First-principles data

| compound | symmetry | case | functional | calculated band gap [eV] | expt. |
|---|---|---|---|---|---|
| ZrSeTe | P3m1 | -1.2% biaxial strain in the (0001) plane | HSE06 | 0.00 | - |
| Au$_2$Al$_2$C$_3$ | R3m, No. 160 | 4.5 GPa | LDA | 0.00 | - |
| chalcopyrite CdGeAs$_2$ | - | 1 GPa | HSE06 | 0.57 | CdGeAs2 (I-42d) at ambient pressure: band gap 0.57 eV |
| LiVPb$_2$O$_6$ | R3, No. 146 | - | MS-B86bl | 0.49 | - |
| Rb2SrZn2S4 | C2/m | on the lattice of Cs2SrZn2S4 | GW (G₀W₀@PBE) | 3.53 | - |
| WMoS$_4$ | Amm2, No. 38 | - | DD-RSH-CAM | 1.59 | WMoS4 (alloy, P63/mmc): band gap 1.4 eV (photoluminescence at ambient conditions) |
| L12 Pt$_3$Ag | Pm$\bar{3}$m, No. 221 | uniaxially strained by +0.5% along [110] | WC | 0.00 | - |
| Np2S5 | P42/nmc | - | PBEsol | 0.00 | - |
| Ga$_5$Al$_2$P$_3$Sb$_4$ | R3m, No. 160 | +3% (0001) biaxial strain | HSE06 | 0.00 | - |
| ScIn3S6 | R32 | R32 order with 38% unlike pairs | vdW-DF-cx | 1.24 | - |
| MgVF$_6$ | C2/m, No. 12 | -1% (100) biaxial strain | HISS | 3.68 | - |
| Co$_3$AgCu$_4$ | Cm, No. 8 | shear strain of +1.12% between the [100] and [010] directions | HSE06 | 0.00 | - |